crystal, space group, case, theory, remark, result, observed
BAlIn2N3P, Amm2, -, PBEsol, -, isotropic shear modulus μ (Hill approximation) 74.08 GPa; VRH-averaged elastic modulus E 190.1 GPa; highest zone-center phonon frequency of the computed cell 751.6 1/cm; mixing energy relative to BAl3N3P and BIn3N3P in the Amm2 structure 49.36 meV/atom; Poisson's ratio (Voigt–Reuss–Hill average) 0.283; H_V (empirical estimate) 11.19 GPa, -
InCs2Sb, Amm2, -, r2SCAN, -, "theoretical direct gap E_g,dir 0.393 eV", -
Al7P2As3Bi2, R3m, -, PBEsol, -, average DOS within approximately ±0.4 eV of the Fermi level 0.090 states/eV per atom, -
ZrHfSe3Te, P3m1, "uniaxial [1-100] strain of -2.25%, laterally clamped", HSE06+D3(BJ), without LO-TO splitting, top zone-centre optical mode 274 1/cm, -
ZnNiPtAl, I-4m2, -, PBEsol, -, bulk resistivity at room temperature 5 μΩ-cm, -
KYLuF7, Amm2, -, r2SCAN, -, conduction-band effective mass 0.59 m_e, -
Tl3YAc2Te6, C2/m, +2% isotropic strain within the (010) plane, HSE06, -, "theoretical direct gap E_g,dir 2.196 eV; energy difference ΔE with respect to the unstrained lattice 5.078 meV/atom; mean in-plane stress (negative in compression) 1.017 GPa", -
ZnCd2O3, Cc, P = 10 GPa, r2SCAN+D4, -, cell volume per atom 11 A^3/atom, -
WMoRh2, P4/mmm, -, r2SCAN, -, average DOS within approximately ±0.2 eV of the Fermi level 0.458 states/eV per atom; ⟨v_F⟩ 7.390 10⁵ m/s; directionally averaged bare plasma frequency 7.235 eV; free-carrier plasma energy in the ab plane 7.538 eV; free-carrier plasma energy in the c direction 6.586 eV; ρ × λ (directional average) 7.641 10⁻¹⁶ Ω m², -
SiHF3, Cmc2_1, P = 6 GPa, HSE06+D3, -, cell volume per atom 11 A^3/atom, -
HfBaSb2, R-3m, -, OFR2, -, average DOS within approximately ±0.2 eV of the Fermi level 0.201 states/eV per atom; ⟨v_F⟩ 5.675 10⁵ m/s, -
Mo4Nb3Ta, Pmmm, -, r2SCAN, -, a 3.218 angstrom; cell length b 4.551 angstrom; lattice constant c 9.101 angstrom; density 10.51 g/cm^3; average distance from each atom to its closest neighbor 2.783 angstrom, -
Ca3Sr5N4Se, Cm, -, r2SCAN, -, conduction-band effective mass 1.30 m_e, -
Bi2YLa, R-3m, -, HSE12, -, minimum optical phonon frequency ω_min at the Γ point (imaginary modes negative) 84.45 1/cm, -
CuHg2AlS4, I-42m, -, PBEsol, doubtful: the gap is so narrow that the bands may be inverted, conduction-band effective mass 0.06 m_e, -
reidite-type HfSiO4, -, -, r2SCAN+D3(BJ), without LO-TO splitting, top zone-centre optical mode 908 1/cm, "HfSiO4 (I41/amd): highest zone-centre phonon 1022 cm⁻¹ (powder, Raman spectroscopy)"
NaIrSSe, R3m, -, PBE0, -, theoretical band-gap energy 2.0 eV, -
TaScB4, P6/mmm, in the ScVB4 lattice, PBEsol, doubtful, free-carrier plasma energy in the c direction 3.687 eV, -
TaAs, P-62m, -, HSEsol, -, theoretical band-gap energy 0.0 eV, -
Si2MoVN4, P3m1, -, RPA@PBEsol, doubtful: it includes the strain energy of another functional's geometry, formation energy per atom -0.4 eV atom⁻¹, -
θ-Al2O3, -, -, MS2, -, "theoretical direct gap E_g,dir 5.431 eV", Al2O3 (R-3c): band gap 8.8 eV
FeRbO3, R-3m, -, PBEsol+DMFT, -, highest long-lived on-site d-electron moment in the paramagnetic (PM) phase 0.862 μ_B; largest instantaneous d-shell magnetic moment 2.010 μ_B; quasiparticle mass renormalisation 1.967, -
Ga2HgS2Se2, C2, +3% shear deformation between [100] and [010], r2SCAN, -, energy difference ΔE with respect to the unstrained lattice 2.121 meV/atom; shear stress 0.923 GPa, -
AlPd2Mg6, P-3m1, -, HSE06, -, formation energy per atom -0.4 eV atom⁻¹, -